Simulation summary

compound & space group & case & theory & remark & atomic volume [A^3/atom] & experiment \\
\hline
tetragonal LiNiO₂ & P4/mmm & - & DFT-PBEsol & doubtful & 7.8 & - \\
tetragonal Be₃HgO₄ & I4̄2m & - & MACE-MPA-0 (machine-learned potential) & - & 9.2 & - \\
elpasolite Cs₂LiLaCl₆ & - & under an applied pressure of 2 GPa & PET-OMat-S (machine-learned potential) & - & 29.2 & - \\
beta′-AgZn & Pm3̄m & - & WC & - & 15.2 & volume = 15.72 Å³/atom (diffraction) \\
trigonal CaMg₂Bi₂ & P3̄m1 & - & MACE-MPA-0+D3(BJ) (machine-learned potential) & - & 29.2 & volume = 29.76 Å³/atom (diffraction) \\
AlH3 & R-3c & -0.75% biaxial strain in the (10-10) plane & PET-OMAD-S (machine-learned potential) & - & 7.9 & unstrained AlH3 (Pnnm): volume = 9.52 Å³/atom (293 K, diffraction) \\
orthorhombic MgGeN₂ & - & - & DFT-PBE & - & 12.1 & - \\
orthorhombic WMo₄ & Fmmm & +1% (001) biaxial strain & EAM (force field) & - & 15.9 & - \\
hexagonal Hf₃Nb₂Ga₃ & P6₃/mcm & - & DFT (LDA) & - & 17.5 & volume = 18.30 Å³/atom (diffraction) \\
orthorhombic ScNbO₄ & Pmn2₁ & - & DFT-PBEsol & - & 11.3 & - \\
trigonal Sn₃SiGe₄ & P3m1 & - & SevenNet-0 (machine-learned potential) & - & 27.8 & - \\
monoclinic SnSiO₄ & P2₁ & +1.5% uniaxial deformation along [001] & DFT-PBE & - & 18.6 & - \\
trigonal SnBr₂ & P3̄m1 & - & rev-vdW-DF2 & - & 34.0 & - \\
orthorhombic AgAuS & Fddd & - & PET-OMat-S (machine-learned potential) & - & 21.6 & - \\
InGaPAs & P3m1 & -1.2% biaxial strain in the (0001) plane & GFN1-xTB (tight binding) & - & 24.0 & - \\
orthorhombic SrZrO₃ & Imma & - & DFT-PBE & - & 14.1 & SrZrO3 (Pnma): volume = 13.79 Å³/atom (diffraction) \\
GdLaPd4 & F-43m & +2% biaxial strain in the (001) plane & DFT-PBEsol & - & 19.1 & - \\
monoclinic Sc₂InAl₂N₅ & C2/m & -0.5% (010) biaxial strain & DFT-PBEsol & - & 10.3 & - \\
orthorhombic TiV₂NbO₈ & Cmmm & - & DFT-PBEsol & - & 10.4 & - \\
monoclinic TiGeN₂O & Cm & - & DFT-PBEsol & - & 14.1 & - \\
GeSi2O6 & C222 & +0.8% biaxial strain in the (010) plane & DFT-PBEsol & - & 14.9 & - \\
Pb2ZnSe2Te & Immm & - & DFT-r2SCAN & - & 27.3 & - \\
delafossite CuRhO₂ & R3̄m & +2.4% (0001) biaxial strain & PET-OMAD-S (machine-learned potential) & - & 11.8 & unstrained CuRhO2 (R-3m): volume = 11.71 Å³/atom (diffraction) \\
tetragonal LiBiGe₂O₆ & P4/mmm & - & DFT-PBE & - & 10.9 & - \\